First-principles data

formula; space group; functional; remark; result; observed
tetragonal InGaP2(100) [zincblende (110)]/tetragonal RuIn3(101); -; r2SCAN+rVV10; -; "ideal work of separation (W_sep) 1.51 J/m2; d_min (film–substrate) 2.41 angstrom; interfacial dipole shift 0.51 eV"; -
GaSb; F-43m; HSE06; -; calculated Eg (with SOC) 0.66 eV; band gap 0.81 eV (zincblende, 4 K)
Mo(110)/Li2O(111) interface; -; r2SCAN+rVV10; this method failed a lab check: a work of adhesion's change between two substrates; "separation work 0.61 J/m2; min(W_sep, 2γ_metal) 0.61 J/m2; Young–Dupré contact angle 145 °"; -
cubic V3Ge(100)/hexagonal LaBr3(11-20); -; r2SCAN+rVV10; this method failed a lab check: work of separation; ideal work of separation (W_sep) 0.87 J/m2; -
Pnnm CrB4(001) on P-3m1 PtSe2(0001); -; r2SCAN+rVV10; -; "ideal work of separation (W_sep) 1.13 J/m2; d_min (film–substrate) 2.11 angstrom; V_CPD -0.25 eV"; -
cubic NiAl(110)/orthorhombic CuSbS2(001); -; r2SCAN+rVV10; -; "d_min (film–substrate) 2.22 angstrom; interfacial dipole shift 0.13 eV"; -
tetragonal Tb2O2Te(103) covered by orthorhombic Sr2Ta2O7(010); -; r2SCAN+rVV10 with HSE06 band edges; 4f levels left out; "valence-band offset (Sr2Ta2O7 minus Tb2O2Te) -3.88 eV; conduction-band offset (Sr2Ta2O7 minus Tb2O2Te) -1.29 eV"; -
rhombohedral InSe(0001)/tetragonal AlInP2(100) [zincblende (110)]; -; r2SCAN+rVV10; -; "ideal work of separation (W_sep) 0.21 J/m2; d_min (film–substrate) 3.32 angstrom; interfacial dipole shift -0.07 eV"; -
hexagonal La(0001)/orthorhombic VB(111); -; r2SCAN+rVV10; -; "ideal work of separation (W_sep) 3.13 J/m2; d_min (film–substrate) 2.56 angstrom; V_CPD -1.35 eV"; -
vertical HfSeS/ZrSSe heterostructure of monolayers; -; r2SCAN+rVV10; -; "interlayer binding energy 13.65 meV/Å^2; interlayer distance 3.363 angstrom; dipole-induced potential step at the interface -0.029 eV"; -
orthorhombic PtO2(110) covered by wurtz-stannite Cu2HgSiS4(110); -; r2SCAN+rVV10 with HSE06 band edges; -; "valence-band offset (Cu2HgSiS4 minus PtO2) 0.50 eV; conduction-band offset (Cu2HgSiS4 minus PtO2) 0.03 eV"; -
interface between largely disordered ScY and HfO2; -; r2SCAN; "a learned potential made the glass; this method failed its lab check"; effective workfunction Φ_eff 3.384 eV; -